DFT results

Compound, Symmetry, Case, experimental value, Functional, Result
CoPt2Al intermetallic, "P3m1, no. 156", at 10 gigapascals, -, DFT (PBEsol), a-axis length 2.713 Å; lattice parameter c 8.259 Å; mass per unit volume 15.02 g/cm3; mean nearest-neighbour distance 2.481 Å; avg. NN distance at the Pt site (12 neighbors) 2.710 Å
ordered W0.5Mo0.5SSe, "P3m1, no. 156", under uniaxial strain of -1% in the [11-20] direction, -, PBE+D3(BJ), a-axis length 3.211 Å; lattice parameter c 24.89 Å; mass per unit volume 7.546 g/cm3; mean nearest-neighbour distance 2.454 Å; minimum first-shell distance around Mo 2.400 Å; largest Mo–ligand distance in the first coordination shell 2.526 Å
cubic perovskite lead(II) titanate, -, -, a = 3.96 Å (cubic perovskite); PbTiO3 (P4mm): density 7.9 g/cm³ (single crystal), DFT (PBE), a-axis length 3.967 Å; mass per unit volume 8.059 g/cm3; mean nearest-neighbour distance 2.148 Å; minimum first-shell distance around Pb 2.805 Å; largest Pb–ligand distance in the first coordination shell 2.805 Å
nickel hexathiohypodiphosphate, "C2/m, no. 12", under uniaxial strain of -0.5% in the [100] direction, "NiPS3 (monoclinic layered, C2/m): a = 5.816, b = 10.074, c = 6.621 Å (single crystal, 293 K, single-crystal XRD, on the paper's own axes)", PBE+D3(BJ), a-axis length 5.720 Å; lattice constant b 9.973 Å; lattice parameter c 6.444 Å; mass per unit volume 3.510 g/cm3; mean nearest-neighbour distance 2.110 Å; minimum first-shell distance around S 2.038 Å
CrV2C2, P4/mbm, -, -, DFT (PBE), a-axis length 5.566 Å; lattice parameter c 2.925 Å
Ti2Mo2CN, Imm2, +1.6% biaxial strain in the (100) plane, -, DFT (PBEsol), a-axis length 4.143 Å; lattice constant b 4.268 Å; lattice parameter c 8.501 Å; mass per unit volume 6.929 g/cm3; mean nearest-neighbour distance 2.044 Å; minimum first-shell distance around N 2.001 Å
ordered Sc0.5In0.25Ga0.25N, "P21/m, no. 11", -1.6% biaxial strain parallel to (001), -, DFT (PBEsol), a-axis length 5.362 Å; lattice constant b 3.102 Å; lattice parameter c 10.54 Å; mass per unit volume 6.334 g/cm3; mean nearest-neighbour distance 2.176 Å; minimum first-shell distance around In 2.256 Å
ordered Si0.5Ge0.5, "P-6m2, no. 187", -, -, DFT (PBE), a-axis length 3.946 Å; lattice parameter c 6.508 Å; mass per unit volume 3.811 g/cm3; mean nearest-neighbour distance 2.400 Å